{"formula": "sodium telluride", "sg": "Fm3̄m", "xc": "PET-MAD-S 1.6 (machine-learned potential)", "volume [Å³ per atom]": 32.0, "experimental value": "volume 32.60 Å³/atom (diffraction)"}
{"formula": "hcp lead", "sg": "P6₃/mmc", "xc": "r²SCAN", "remark": "doubtful", "mean Fermi velocity [10⁵ m/s]": 10.68}
{"formula": "KTaO3", "sg": "Pm-3m", "case": "-1% biaxial strain in the (001) plane", "xc": "GW (G₀W₀@PBE)", "calculated smallest direct gap [eV]": 3.901, "experimental value": "unstrained KTaO3 (Pm-3m): smallest direct gap 4.35 eV (single crystal, spectroscopic ellipsometry)"}
{"formula": "cubic perovskite CsCaBr3", "sg": "Pm-3m", "case": "at 1.5 GPa", "xc": "GGA-PBE", "calculated smallest direct gap [eV]": 4.829}
{"formula": "rhombohedral BiAlO3", "sg": "R3c", "xc": "GGA-PBE", "energy of formation [eV per atom]": -2.08}
{"formula": "FePtNi2", "sg": "Pmmm", "case": "+2.4% biaxial strain in the (001) plane", "xc": "LDA", "longest distance from Pt to its first shell of neighbours [Å]": 2.644, "strain normal to the (001) plane [%]": -2.085}
{"formula": "Y2Ga3Al3N8", "sg": "Pm", "xc": "GGA-PBE", "mean electron mass [electron masses]": 0.30}
{"formula": "KSmO₂", "sg": "P6₃/mmc", "xc": "GGA-PBEsol", "density of states within about 0.2 eV of the Fermi level [states/eV per atom]": 1.491, "spin polarisation near the Fermi level [%]": 95.58, "largest spin moment on one atom [μB]": 4.992}
{"formula": "ordered PtNiGe₀.₅Si₁.₅", "sg": "Pm", "case": "(010) biaxial strain, ε = -2%", "xc": "GGA-PBE", "lattice constant a [Å]": 5.308, "lattice constant b [Å]": 3.614, "lattice constant c [Å]": 5.822, "density [g/cm³]": 9.879, "mean distance to the nearest neighbour [Å]": 2.345, "shortest distance from Si to its first shell of neighbours [Å]": 2.266}
{"formula": "hafnium oxide", "sg": "P4₂/nmc", "case": "-3% biaxial strain in (110), no Poisson relaxation", "xc": "GW (G₀W₀@PBE)", "calculated band gap [eV]": 6.17, "experimental value": "unstrained HfO2 (monoclinic, P21/c): band gap 5.7 eV"}
{"formula": "Zn₃AuSbO₆", "sg": "R3̄c", "xc": "GGA-PBE", "remark": "doubtful: the gap is so narrow that the bands may be crossed or inverted", "calculated band gap [eV]": 0.05}
{"formula": "NbW₃S₈", "sg": "P6̄m2", "xc": "r2SCAN+rVV10", "density of states within about 0.4 eV of the Fermi level [states/eV per atom]": 0.180}
{"formula": "TaNbC2", "sg": "P-6m2", "case": "-0.75% biaxial strain in the (0001) plane", "xc": "PET-MAD-S 1.6 (machine-learned potential)", "energy relative to the unstrained cell [meV/atom]": 1.911, "mean in-plane stress, positive in tension [GPa]": -3.548}
{"formula": "GdTh", "sg": "Pm3̄m", "xc": "GGA-PBEsol", "remark": "not the ground state", "density of states within about 0.2 eV of the Fermi level [states/eV per atom]": 1.929, "mean Fermi velocity [10⁵ m/s]": 3.171, "spin polarisation near the Fermi level [%]": -19.15, "elastic constant C11 [GPa]": 10.70, "elastic constant C12 [GPa]": 65.96, "elastic constant C44 [GPa]": 36.17}
{"formula": "ordered GaAs₀.₅Sb₀.₅", "sg": "P4̄m2", "xc": "GGA-PBE", "density of states within about 0.2 eV of the Fermi level [states/eV per atom]": 0.397}
{"formula": "SnK₄S₄", "sg": "P4̄3m", "case": "(001) biaxial strain, ε = +0.75%", "xc": "GGA-PBE", "volume [Å³ per atom]": 32.0}
{"formula": "InGaAlP3", "sg": "P3m1", "case": "started as P3m1 (form 1)", "xc": "optB88-vdW", "calculated band gap [eV]": 0.91}
{"formula": "ordered Ge₀.₁₂₅Si₀.₈₇₅C", "sg": "R3m", "case": "+1.6% biaxial strain in (0001), no Poisson relaxation", "xc": "GFN1-xTB (tight binding)", "mean electron mass [electron masses]": 0.58}
{"formula": "SnZrF6", "case": "sheet, -0.5% biaxial strain in its plane", "xc": "HSE06@PBE", "calculated band gap [eV]": 6.45}
{"formula": "HfSr₃F₁₀", "sg": "Pmmm", "xc": "SevenNet-0 (machine-learned potential)", "shear modulus (Hill average) [GPa]": 30.83, "Young's modulus (Hill average) [GPa]": 81.42}
{"formula": "ordered Si₀.₅Sn₀.₅", "sg": "P6₃mc", "xc": "GGA-PBE", "density [g/cm³]": 4.388, "mean distance to the nearest neighbour [Å]": 2.619, "lattice constant a [Å]": 4.272, "lattice constant c [Å]": 7.031, "shortest distance from Sn to another atom [Å]": 2.619}
{"formula": "Zr3S2Se4", "sg": "C2/m", "xc": "MACE-MPA-0+D3(BJ) (machine-learned potential)", "volume [Å³ per atom]": 23.7}
{"formula": "MnCdTe₂", "sg": "I4̄2d", "xc": "GGA-PBE", "remark": "not the ground state", "shear modulus (Hill average) [GPa]": 12.42, "Young's modulus (Hill average) [GPa]": 33.54, "largest spin moment on one atom [μB]": 4.295, "energy relative to the R3m structure [meV/atom]": -8.51, "Poisson's ratio (Hill average)": 0.350, "longitudinal speed of sound in a polycrystal [km/s]": 3.228}
{"formula": "ordered SnS₀.₇₅Se₀.₅Te₀.₇₅", "sg": "Pm", "case": "uniaxially strained by -1.2% along [010]", "xc": "PBE+D3(BJ)", "volume [Å³ per atom]": 26.4}
{"formula": "wurtzite GaAs", "sg": "P63mc", "xc": "Tersoff (force field)", "volume [Å³ per atom]": 22.6, "experimental value": "GaAs (F-43m): volume 22.59 Å³/atom (diffraction)"}
{"formula": "MoTa₂Si₆", "sg": "C222", "xc": "GGA-PBE", "density of states within about 0.2 eV of the Fermi level [states/eV per atom]": 0.308}
{"formula": "Zn₃HgCd₂S₆", "sg": "P3m1", "xc": "GGA-PBE", "hole mass (harmonic mean over directions) [m_e]": 0.381}
{"formula": "ScGaBN₃", "sg": "P3m1", "xc": "GGA-PBE", "mean electron mass [electron masses]": 0.90}
{"formula": "Mo₂WS₆", "sg": "Cm", "case": "uniaxially strained by -0.75% along [010]", "xc": "PBE+D3(BJ)", "longest distance from W to its first shell of neighbours [Å]": 2.402, "mean transverse strain [%]": 0.161}
{"formula": "TiSiC₂", "sg": "Cm", "case": "(001) biaxial strain, ε = +1.6%", "xc": "r²SCAN", "hole mass (harmonic mean over directions) [m_e]": 0.947}
{"formula": "MoMnNi2", "sg": "P4/mmm", "xc": "SevenNet-0 (machine-learned potential)", "remark": "not the ground state; doubtful: it relaxed to a cell whose proportions differ from the given one's by over 8%", "lowest optical phonon at the zone centre (negative if imaginary) [cm⁻¹]": 133.4}
{"formula": "TlSe-type In₀.₅Ga₀.₅Se", "xc": "LDA", "remark": "doubtful: it includes the strain energy of another functional's geometry", "energy of formation [eV per atom]": -0.44}